Compound & Symmetry & Functional & Atomic volume [Å³ per atom] & experiment \\
\hline
Sr3Au2O4 & P21/c & r²SCAN & 19 & - \\
Mg30CoAlO32 & P4/mmm & r²SCAN+U & 9 & - \\
tetragonal Ag8 F32 K5 Sc1 & P422 & r²SCAN & 16 & - \\
triclinic F8 Se1 Si1 & P-1 & r²SCAN+rVV10 & 15 & - \\
rhombohedral H1 N1 O3 Si2 & R3m & r²SCAN+rVV10 & 15 & - \\
tetragonal Sn2 V1 W1 & I4mm & r²SCAN & 20 & - \\
rhombohedral Al1 Ga1 Ni2 S5 & R3m & r²SCAN+rVV10 & 18 & - \\
orthorhombic Ba3 In1 N4 Sc1 & Pnna & r²SCAN+rVV10 & 20 & - \\
monoclinic La1 N4 Ti1 V1 & P21/c & r²SCAN & 14 & - \\
monoclinic C1 Fe2 Ge2 Ho2 & C2/m & r²SCAN & 16 & - \\
orthorhombic niobium dinitride & Cmce & r²SCAN & 13 & - \\
Fe3GaO6 & C2/c & HSE & 11 & - \\
ZnGaN2 & P3m1 & r²SCAN & 12 & - \\
cubic barium digermanide & P4332 & r²SCAN & 28 & BaGe2 (I41/amd): volume = 27.93 Å³/atom (diffraction) \\
orthorhombic In2 O2 Sn1 & Cmcm & r²SCAN+rVV10 & 19 & - \\
triclinic Au1 Bi1 O5 S1 & P-1 & r²SCAN+rVV10 & 15 & - \\
hexagonal Cu1 La3 S7 Si1 & P63 & rev-vdW-DF2 & 22 & - \\
monoclinic Cs2 F8 Ni3 & C2/m & r²SCAN+U & 17 & - \\
triclinic Cu2 Ir1 O5 Sr2 & P-1 & r²SCAN & 14 & - \\
orthorhombic O5 Sc2 Sr2 & Pbcm & r²SCAN & 15 & - \\
orthorhombic O4 Ti1 V1 & C2221 & r²SCAN+U & 11 & - \\
monoclinic Mn1 O6 Sr1 W1 & P2/c & r²SCAN+U & 14 & - \\
Heusler Rh2MnSi & - & r²SCAN & 13 & - \\
tetragonal Fe8 Mn1 S16 Zn3 & P-421c & r²SCAN & 21 & - \\